Simulation summary

| crystal | space group | case | theory | remark | result | observed |
|---|---|---|---|---|---|---|
| trigonal Nb2MgPbSr2O9 | P-3m1, #164 | - | PBE | - | volume per atom 13.3 Å3/atom | - |
| monoclinic Sn3GeSi2N8 | Pm, #6 | -1.2% (001) biaxial strain | PBEsol | doubtful | directionally averaged hole effective mass (harmonic mean) 1.939 m₀ | - |
| orthorhombic BaSnO3 (barium stannate) | Cmmm, #65 | using the PbSnO3 cell parameters | r2SCAN | - | computed direct band gap 1.817 eV | unstrained BaSnO3 (cubic perovskite, Pm-3m): smallest direct gap = 3.1 eV (single crystal, optical transmission) |
| trigonal GeSi5 | P3m1, #156 | -2% (0001) biaxial strain | GFN1-xTB (tight binding) | - | volume per atom 21.7 Å3/atom | - |
| WS2 | - | sheet | PBE | - | E_vac − E_VBM 5.69 eV | - |
| cubic Sn3ZrC4 | P-43m, #215 | +1% [001] uniaxial strain | PBEsol | doubtful | directionally averaged hole effective mass (harmonic mean) 0.713 m₀ | - |
| rock-salt zirconium nitride | - | - | PBE | - | near-Fermi-level density of states (DOS, window half-width ≈ 0.2 eV) 0.332 states/eV per atom; ⟨v_F⟩ 10.29 10⁵ m/s; Hill shear modulus 146.5 GPa; modulus of elasticity (Hill average) 367.6 GPa; elastic stiffness constant C11 523.1 GPa; elastic stiffness constant C12 113.1 GPa | shear modulus = 153 GPa (rock salt, average shear modulus), Young's modulus = 392 GPa (polycrystal, sound velocity), C11 = 471 GPa (rock salt), C12 = 88 GPa (295 K, neutron scattering) |
| tetragonal BaSrTi2O6 (BST50) | P4/mmm, #123 | P4/mmm ordering, 33% unlike pairs | SevenNet-0 (machine-learned potential) | - | volume per atom 12.7 Å3/atom | - |